Simulation summary

LDA gives HfTiVN3 (No. 156) (on the lattice of HfTiNbN3) a theoretical band gap of 0.00 eV.
GW (G0W0 from PBE) predicts that PbBi2TiO6 (R32) (at 6 GPa) has a theoretical band gap of 1.33 eV.
PBE gives TaSbO5 (I4mm) (at 5 GPa) a theoretical band gap of 2.02 eV.
PBE0 predicts that CaTiO3 (No. 221) (on the lattice of SrTiO3) has a theoretical band gap of 4.04 eV. As measured, unstrained CaTiO3 (Pnma) has a band gap of 3.3 eV (powder, diffuse reflectance).
rSCAN predicts that Mo2TaN3 (No. 164) (at 1.5 GPa) has a theoretical band gap of 0.00 eV.
PBE gives HgP2 (P21/c) a theoretical band gap of 0.00 eV.
revTPSS predicts that a sheet of YSbS3 has a theoretical band gap of 1.91 eV.
HSE06@PBE predicts that CdZn3Se3Te (No. 8) (-2.4% uniaxial strain along [010]) has a theoretical band gap of 1.06 eV.